First-principles data

ordered AlP0.5Sb0.5 (space group R3m, No. 160), ε_biax = -0.5% in the (0001) plane | PBE | energy relative to the unstrained cell 0.602 meV/atom | mean in-plane stress, positive in tension -0.683 GPa
Ga3Al4P2As5 (space group Cm, No. 8) | PET-OMat-S (machine-learned potential) | volume 23 Å³ per atom
ScInAlN3 (space group P3m1), +0.75% uniaxial strain along [11-20] | r²SCAN | lattice constant a 3.124 Å | lattice constant c 30.50 Å | density 5.864 g/cm³ | mean distance to the nearest neighbour 2.170 Å | shortest distance from Sc to its first shell of neighbours 2.203 Å | longest distance from Sc to its first shell of neighbours 2.238 Å
In2GaAlS6 (space group P-6m2), at 4 GPa | HSE06@PBE | calculated smallest direct gap 1.627 eV
zinc-blende mercury selenide, under an applied pressure of 1 GPa | PBE | volume 30 Å³ per atom; vs observed: HgSe (F-43m) at ambient pressure: volume = 28.15 Å³/atom (diffraction)
C14 Laves phase NbFe2 (space group P6_3/mmc, No. 194), ε_biax = +1% in the (0001) plane | PBE | density of states within about 0.4 eV of the Fermi level 1.385 states/eV per atom | spin polarisation near the Fermi level -5.84 % | largest spin moment on one atom 1.419 μB | energy relative to the unstrained cell 2.330 meV/atom | mean in-plane stress, positive in tension 3.375 GPa
PbSi3C2Ge2 (space group Amm2) | PBEsol | formation energy 0.5 eV per atom
Hf5CN4 (space group C2/m), -0.5% uniaxial strain along [010] | PBE | longest distance from Hf to its first shell of neighbours 2.310 Å | mean transverse strain 0.127 %
ordered AlP0.2As0.6Sb0.2 (space group Cm, No. 8) | PBE+D3(BJ) | hole mass (harmonic mean over directions) 0.353 m_e
Mg6SiO8 (space group P6_3mc, No. 186) | PBE (remark: doubtful: it includes the strain energy of another functional's geometry) | formation energy -2.0 eV per atom
SnGe (space group Pmna) | rSCAN | density of states within about 0.2 eV of the Fermi level 0.068 states/eV per atom
Nb2CAs (space group Pmc2_1, No. 26), under an applied pressure of 4.5 GPa | PBEsol | density of states within about 0.2 eV of the Fermi level 0.411 states/eV per atom
ordered Hf0.4Ti0.6N (space group Immm, No. 71), ε_biax = +3% in the (010) plane | PBEsol | lattice constant a 3.159 Å | lattice constant b 4.304 Å | lattice constant c 15.76 Å | density 8.846 g/cm³ | mean distance to the nearest neighbour 2.152 Å | shortest distance from Hf to its first shell of neighbours 2.153 Å
Hf2ZrSe6 (space group P-3m1), -2.4% biaxial strain in the (0001) plane | PBE+D3(BJ) | lattice constant a 3.633 Å | lattice constant c 18.36 Å | density 7.295 g/cm³ | mean distance to the nearest neighbour 2.656 Å | shortest distance from Hf to its first shell of neighbours 2.650 Å | longest distance from Hf to its first shell of neighbours 2.650 Å
lutetium tantalate (LuTaO4) (space group Pmn2_1, No. 31) | PBEsol (remark: doubtful) | hole mass (harmonic mean over directions) 2.941 m_e
La2Ru6InSi3 (space group Pmm2, No. 25), [001] axis strained uniaxially by +3% | MACE-MPA-0 (machine-learned potential) (remark: doubtful: it relaxed to a cell whose proportions differ from the given one's by over 8%) | energy relative to the unstrained cell 2.437 meV/atom | uniaxial stress, positive in tension 1.496 GPa